First-principles data

When a 2D form of ScInSnF$_6$ (scandium indium tin fluoride) (P3, No. 143) (2L) is calculated with r2SCAN+rVV10 (remark: doubtful), the calculated bandgap is 2.87 eV.
We ran HSE06 on a neutral Zr vacancy in ZrTiCu2Si4 (P4mm) (32-atom cell, from the pure elements) (remark: doubtful: it includes the strain energy of another functional's geometry) and found that its ΔE$_f$ is 4.92 eV.
When a 2D form of Zr$_2$S$_3$Se (Pmn2$_1$, No. 31) (1 monolayer) is calculated with rVV10, the calculated bandgap is 0.85 eV.
When the In$_2$MgPo$_4$ (101) surface (I$\bar{4}$2m, No. 121) (film thickness 17.1 Å) is calculated with r²SCAN, the calculated bandgap is 0.68 eV.
When a neutral Ta-on-Nb antisite in Ta2NbSb (P42/mmc) (32-atom cell) is calculated with rev-vdW-DF2, the density of states within about 0.4 eV of the Fermi energy is 0.579 states/eV per atom.
When the CdPb$_3$SeTe$_3$ (010) surface (Cm, No. 8) (film thickness 6.6 Å) is calculated with PBEsol, the ionisation energy is 4.56 eV.
We ran r²SCAN on Al$_2$Ba$_2$P$_2$O (I4/mmm, No. 139) and found that its mean atomic volume is 24.1 Å³/atom.
We ran PBEsol on a (100) slab of CaPdAgSi$_2$ (calcium palladium silver silicide) (I$\bar{4}$m2, No. 119) (film thickness 6.3 Å) and found that its vacuum work function is 4.19 eV.
We ran HSE06 on intermetallic NbMnIrAl (F$\bar{4}$3m, No. 216) (remark: doubtful: it includes the strain energy of another functional's geometry) and found that its heat of formation is -0.41 eV per atom.
We ran PET-OMAD-S (machine-learned potential) on Sn5PbSiO8 (P1) (close pair) (remark: doubtful: the cells may differ in a second way, such as a distortion that only some of them made, so their differences needn't come from the stated change) and found that its energy change ΔE on forming the pair from isolated defects is -0.025 eV.
When the point defect S$_{N}$ in Hf$_2$InN (hafnium indium nitride) (R$\bar{3}$m, No. 166) (1 out of 7) is calculated with rMS-RPBEl (remark: doubtful: it includes the strain energy of another functional's geometry), the energy of substitution is 1.83 eV.
When a (100) slab of MgCd$_2$Hg$_2$S$_5$ (magnesium cadmium mercury sulfide) (I$\bar{4}$m2, No. 119) (film thickness 8.3 Å) is calculated with HISS+SOC, the CBM depth below vacuum is 4.08 eV.
When Mn$_3$Ba$_2$As$_2$O$_2$ (I4/mmm, No. 139) is calculated with PBEsol (remark: not the ground state), the lattice parameter a is 3.912 Å, the cell parameter along the c axis is 20.38 Å, the ρ is 6.616 g/cm³, the avg. NN distance r$_{NN}$ is 2.317 Å and the minimum atomic pair distance r$_{min}$ is 1.956 Å. Experimentally, it has a = 4.248, c = 19.77 Å.
When the point defect Ga$_{Si}$ (site 3 of 4) in silica (SiO$_2$) (P2$_1$/c, No. 14) (1 out of 16) is calculated with TASK, the M$_{tot}$ per cell is 1 μB and the largest single-site spin moment (m$_{max}$) is 0.362 μB.
When Y4Zn4AlPb (P4/m) is calculated with PET-OMat-S (machine-learned potential), the compression modulus is 62 GPa.
We ran PBEsol on Sb substituting for As (site 3 of 3) in Sr2PdNi3As4 (P-4m2) (5% Sb) and found that its density of states within about 0.4 eV of the Fermi energy is 0.557 states/eV per atom.
When intermetallic La$_3$RuSn (P2$_1$/m, No. 11) is calculated with PBEsol, the mean atomic volume is 28.2 Å³/atom.
When Hf3V3Nb2Co4 (I4/mmm) is calculated with HSE06, the density of states within about 0.4 eV of the Fermi energy is 0.568 states/eV per atom, the spin polarization near the Fermi level is 1.84 % and the largest single-site spin moment (m$_{max}$) is 1.619 μB.
When the point defect Cu$_{Pd}$ (site 1 of 3) in Pd$_3$Ni$_5$Ge$_4$ (palladium nickel germanide) (Pm, No. 6) (1 out of 6) is calculated with r2SCAN+SOC (remark: doubtful: it includes the strain energy of another functional's geometry), the energy of substitution is 0.79 eV.
When a (11$\bar{2}$0) slab of Mg$_2$YCu$_2$Ge$_2$ (magnesium yttrium copper germanide) (R$\bar{3}$m, No. 166) (film thickness 8.4 Å) is calculated with PBEsol, the vacuum work function is 3.92 eV.
When a (110)-oriented slab of intermetallic MgSc$_3$Ir$_2$ (thickness ≈ 9 Å, indices referred to the ordered cell) is calculated with HSE06 (remark: doubtful: this k-mesh is coarse for a metal), the vacuum work function is 3.83 eV.
When the point defect V$_{Pt}$ (q = 0) (next to 7 Ag and 5 Pt) in intermetallic Pt$_5$Ag$_6$ (Cm, No. 8) (Ag-rich case, periodic cell with 33 atoms) is calculated with MS0 (remark: doubtful: it includes the strain energy of another functional's geometry), the ΔE$_f$ is 1.55 eV.
When RuB (P63/mmc) is calculated with PBEsol+DMFT, the max. long-lived d moment (PM state) is 0.084 μB, the largest equal-time local magnetic moment of any d shell is 1.504 μB and the quasiparticle mass enhancement is 1.150.
When Cu substituting for Ga in Y2GaSi2 (P4/mbm) (1 in 6) is calculated with r2SCAN+rVV10 (remark: doubtful), the energy of substitution is 0.16 eV.
We ran PET-OMAD-S (machine-learned potential) on ZnCaPH (R$\bar{3}$m, No. 166) and found that its shear modulus (VRH average) is 49.02 GPa, its E$_{Hill}$ is 116.8 GPa, its elastic tensor component C$_{11}$ is 142.2 GPa, its elastic tensor component C$_{12}$ is 39.14 GPa, its elastic tensor component C$_{13}$ is 24.49 GPa and its elastic tensor component C$_{33}$ is 112.2 GPa.
We ran PBEsol on Pd substituting for Hf in HfSiO4 (I41/amd) (1 in 8) and found that its energy of substitution is 12.53 eV.
We ran rSCAN on the (100) surface of Sr2ZnNAs (P21/m) (19.5 Å film) and found that its ionisation energy is 2.30 eV.
When the intermetallic LaPd$_2$Sn$_2$ (100) surface (C2/m, No. 12) (film thickness 8.4 Å) is calculated with PBEsol, the surface energy is 1.17 J m-2.
When the (101) surface of Co8Sn (I4/mmm) (9.7 Å film) is calculated with r2SCAN+rVV10, the net spin moment is 1.63 Bohr magnetons per atom.
When the point defect V$_{S}$ (q = 0) in Zr$_5$Sb$_3$S (P$\bar{3}$1m, No. 162) (54-atom host supercell) is calculated with OFR2, the density of states within about 0.4 eV of the Fermi energy is 0.558 states/eV per atom.
When a (100)-oriented slab of intermetallic Zr$_2$Co$_2$Sn (slab thickness of about 11 Å, indexed in the ordered cell, Co atoms nearest the surface replaced with Mn) is calculated with PBEsol, the net spin moment is 0.47 Bohr magnetons per atom.
We ran r²SCAN on the point defect V$_{Pt}$ (q = 0) (next to 2 Ag, 8 Pt and 2 Zr) in intermetallic ZrPt$_6$Ag (P4/mmm, No. 123) (vs. pure elements, 32 atoms/cell) and found that its ΔE$_f$ is 1.56 eV.